Simulation summary

With r²SCAN, we obtain for barium hexafluorostannate (space group R-3, No. 148) a formation energy of -3.4 eV/atom.
Calculations on SrHfSeS2 (space group Pnma, No. 62) with G0W0 with the Wannier-Mott model (from r2SCAN) yield an energy of the lowest direct exciton by G0W0 and the Bethe-Salpeter equation of 1.49 eV.
In the lab, BiSeBr (Pnma) shows a density of 6.94 g/cm³ (298 K, X-ray). With r2SCAN+D4, we obtain for bismuth selenobromide (space group Pnma, No. 62) a density of 6.71 g/cm³ and an energy above competing phases of -21 meV/atom.
In experiments on NdInO3 (Pnma), the optical gap is 4.13 eV (powder, diffuse reflectance). Calculations on orthorhombic perovskite neodymium indate with r²SCAN (remark: 4f levels left out) yield a theoretical least direct gap of 3.40 eV.
Calculations on LiSrH2F (space group P4/mmm) with r²SCAN yield a highest vibration at Γ, without the longitudinal shift of 1162 cm⁻¹, a frequency of the strongest infrared line of 620 cm⁻¹, a share of the strongest infrared line in the strength of all of 49 %, a strength of the strongest infrared line of 3012 km/mol per formula unit and a strength per volume of all the infrared lines of 110.82 km/mol per Å³.
With r2SCAN+rVV10, from the optical spectrum, we obtain for calcium copper antimonide (CaCuSb2) (space group P4/nmm, No. 129) a plasma energy of the free electrons of 4.95 eV.
Calculations on bismuth chloride (space group P63/m, No. 176) with HSE yield a theoretical band gap of 4.0 eV.
With r²SCAN, we obtain for Li7Lu3Ir2 intermetallic (space group P4/mmm, No. 123) a net magnetic moment of 0.0 μB/atom.
With r²SCAN, we obtain for NaCa2SiN3 (space group C2/m, No. 12) (remark: without LO-TO splitting) a highest zone-center phonon frequency of 829 cm-1.
With r²SCAN, we obtain for ZrCu2Zn intermetallic (space group Fm-3m, No. 225) a width of the hyperbolic range of photon energy of 0.00 eV, a chroma C* of 10, a lightness L* of 69, a redness a* of 10, a yellowness b* of -2 and a least plasma energy over polarisations of 4.47 eV.
Calculations on magnesium mercury telluride (Mg2HgTe3) (space group Imm2, No. 44) with r2SCAN+rVV10 with independent particles and r2SCAN+rVV10's gap yield an electronic permittivity by independent particles of 7.05 and a spread of the onset of absorption between polarisations of 0.09 eV.
With r²SCAN, we obtain for nickel beryllium arsenide (NiBeAs) (space group F-43m, No. 216) a density of 6.28 g/cm³, a cohesive energy of 4.04 eV/atom and a states at Fermi level of 0.352 per eV per atom.
With r2SCAN+rVV10, we obtain for cesium hexachlorobismuthate(III) (space group Fm-3m, No. 225) (remark: without LO-TO splitting) a highest zone-center phonon frequency of 285 cm-1.
Calculations on Ga2TeS2 (space group I41md) with r2SCAN+rVV10 yield a largest coupling of a longitudinal thickness vibration of 0.3 %, a largest longitudinal piezoelectric strain coefficient of 2.6 pC/N, a largest longitudinal piezoelectric stress coefficient of 0.10 C/m², a largest longitudinal piezoelectric voltage coefficient of 39.4 mV m/N, a hydrostatic piezoelectric coefficient of 0.8 pC/N and a largest piezoelectric shear coefficient of 3.5 pC/N.
With DD-r2SCANH with spin-orbit coupling, we obtain for full-Heusler Ba2AuSb an excess of the least direct gap over the band gap by DD-r2SCANH of 0.17 eV.
With rev-vdW-DF2, we obtain for Sb2Po2Se (space group R-3m, No. 166) a formation energy of -0.1 eV/atom.
Calculations on cesium thallium bismuth sulfide (CsTlBi2S4) (space group P2/m, No. 10) with r²SCAN yield a mean electron effective mass of 0.28 m_e.
With r2SCAN+rVV10, we obtain for radium magnesium antimonide (RaMg2Sb2) (space group P-3m1, No. 164) a formation energy of -0.9 eV/atom.
With PBEsol, from the optical spectrum, we obtain for lithium magnesium platinum germanide (LiMg2Pt2Ge2) (space group P-4m2, No. 115) (wavelength: 633, thickness: 10) a plasma energy of the free electrons of 6.39 eV.
With r2SCAN, from the Fermi surface, we obtain for iron phosphide (FeP3) (space group Pnma, No. 62) a mean plasma frequency of 1.14 eV.
Calculations on zirconium cadmium telluride (Zr2CdTe) (space group Fm-3m, No. 225) with r2SCAN+rVV10, from the optical spectrum yield a plasma energy of the free electrons of 4.23 eV.
Calculations on Pd5Cu4In intermetallic (space group Cmmm, No. 65) with r²SCAN yield a density of 10.71 g/cm³, a cohesive energy of 4.10 eV/atom and a states at Fermi level of 0.306 per eV per atom.
With r2SCAN+rVV10, we obtain for ordered GeTe0.5Se0.5 (space group R-3m, No. 166) a volume of 26 Å³/atom.
With rev-vdW-DF2, we obtain for LiPbO(OH) (space group Pmn21, No. 31) a net magnetic moment of 0.0 μB/atom.
When Bi2Se3 (rhombohedral tetradymite, R-3m) is measured, the static permittivity is 113 (in the basal plane). With r2SCAN+rVV10, we obtain for guanajuatite (bismuth selenide) a static dielectric constant of 67.
Experimentally, PbSnS3 (Pnma) has a band gap of 1.05 eV (orthorhombic). Calculations on suredaite (PbSnS3) with HSE06+D3 yield a theoretical band gap of 1.5 eV.
With r2SCAN+rVV10, we obtain for Ac2CCl2 (space group R-3m) (remark: or more) a hole mass in the heaviest direction of 50 mₑ.
Calculations on Au5Cd intermetallic (space group R32, No. 155) with anisotropic Eliashberg theory in PBEsol yield a superconducting temperature by anisotropic Eliashberg theory of 0.0 K.
Calculations on potassium gold telluride (KAuTe) (space group Pmma, No. 51) with r2SCAN+rVV10 yield a theoretical band gap of 0.9 eV.
With r²SCAN, we obtain for potassium indium oxide (KInO2) (space group R-3m, No. 166) a static dielectric constant of 10.
With r2SCAN+rVV10, we obtain for lutetium gold oxide (LuAuO2) (space group R-3m, No. 166) a volume of 15 Å³/atom.
With r²SCAN, we obtain for gold rhenium oxide (AuReO4) (space group C2/c, No. 15) a formation energy of -1.2 eV/atom.